Calculated properties

When tetragonal Ti3Cu4 [I4/mmm] is calculated with WC, the average DOS within approximately ±0.2 eV of the Fermi level is 0.533 states/eV per atom, the spin polarisation near the Fermi level is 2.42 % and the maximum site-projected spin moment is 0.249 μB. As measured, it has an ordered moment of 0.17 μB (single crystal, for Ti, 5 K, single-crystal neutron diffraction). When Li3NbS3Te [R3m] is calculated with DFT (LDA), the cell volume per atom is 26.9 Å^3/atom. We ran MN12-SX on tetragonal CaMoSe4 [I4_1/a] (constrained to the SrMoSe4 lattice) and found that its theoretical electronic band gap is 1.00 eV. We ran DFT-PBEsol on orthorhombic HfSnGe2O8 [Imm2] and found that its E_form is -2.12 eV/atom. We ran DFT-PBEsol on rhombohedral CsTl2InCl6 [R3] and found that its cell volume per atom is 34.3 Å^3/atom. When tetragonal Cu2GaBS4 [I-4] is calculated with DFT-PBEsol, the B0 is 105 GPa. We ran PET-OMat-S (machine-learned potential) on La2PtS [R-3m] and found that its B0 is 63 GPa. We ran DFT-PBEsol on θ-TaN [P-6m2] (remark: without LO-TO splitting) and found that its highest-frequency Γ mode without LO–TO splitting is 555 1/cm. When rhombohedral PdSnF6 [R-3] (under biaxial strain of +1.5% in the (0001) plane, other dimensions fixed) is calculated with DFT-r2SCAN, the ⟨dNN⟩ is 2.004 angstrom, the shortest Pd nearest-neighbour distance is 2.147 angstrom and the longest Pd–X distance (X = first-shell neighbor) is 2.147 angstrom. When rhombohedral MgZnGa4O8 [R3m] is calculated with DFT-r2SCAN, the E_form is -2.18 eV/atom. When cubic Ni [Pm-3n] is calculated with DFT-r2SCAN, the lowest zone-centre optic mode frequency (negative when imaginary) is 113.0 1/cm. We ran DFT-r2SCAN on trigonal TaV2SiC4 [P3m1] (+1% equibiaxial strain in (10-10)) and found that its theoretical electronic band gap is 0.00 eV. When MgPd2Ga [Fm-3m] is calculated with WC, the average DOS within approximately ±0.2 eV of the Fermi level is 0.387 states/eV per atom and the average vF is 8.843 10⁵ m/s. When tetragonal Ga3BAs4 [P-4m2] (constrained to the Ga3BP4 lattice) is calculated with DFT-r2SCAN (remark: without LO-TO splitting), the highest-frequency Γ mode without LO–TO splitting is 645 1/cm. We ran evGW0@PBEsol on triclinic Al4Te4BrClI2 [P1] and found that its theoretical Eg^dir is 3.552 eV. When WRu3N4 [Cmm2] is calculated with PET-OMat-S (machine-learned potential), the cell volume per atom is 11.6 Å^3/atom. We ran rev-vdW-DF2 on RuAl2 [Fddd] (-0.5% biaxial strain in the (100) plane) and found that its theoretical electronic band gap is 0.16 eV. When unstrained RuAl2 (Fddd) is measured, the band gap is 0.3 eV (polycrystal, 95% dense, Arrhenius fit of resistivity above 500 K). We ran PET-MAD-S 1.6 (machine-learned potential) on cubic TiTaWAl [F-43m] (remark: without LO-TO splitting) and found that its highest-frequency Γ mode without LO–TO splitting is 305 1/cm. When orthorhombic PdNi2AuSn2 [Cmmm] is calculated with DFT-HSE06, the theoretical electronic band gap is 0.00 eV. We ran DFT-PBEsol on Cs2TeO4 [I-42m] (remark: without LO-TO splitting) and found that its highest-frequency Γ mode without LO–TO splitting is 768 1/cm. When tetragonal Si3Ge2Sn [I-4m2] (ε_[001] = -1.2%, uniaxial) is calculated with OFR2, the cell volume per atom is 22.7 Å^3/atom. We ran DFT-PBEsol on Pd3Zn [P-6m2] (on the lattice of Cu3Zn) and found that its average DOS within approximately ±0.2 eV of the Fermi level is 0.720 states/eV per atom, its average vF is 4.822 10⁵ m/s, its isotropically averaged Drude plasma energy is 7.434 eV, its in-plane Drude plasma frequency is 7.896 eV, its unscreened plasma frequency along c is 6.411 eV and its product of resistivity and electron mean free path, averaged over directions is 6.507 10⁻¹⁶ Ω m². We ran vdW-DF3-opt2 on trigonal Zr2SSeTe2 [P3m1] and found that its elastic stiffness constant C33 is 40.01 GPa, its elastic stiffness constant C44 is 12.88 GPa and its polycrystalline Poisson's ratio ν (Hill average) is 0.218. When trigonal ordered ZnS0.5Te0.5 [P3m1] (ε_[0001] = +3%, uniaxial) is calculated with PET-OMat-S (machine-learned potential), the cell volume per atom is 25.3 Å^3/atom.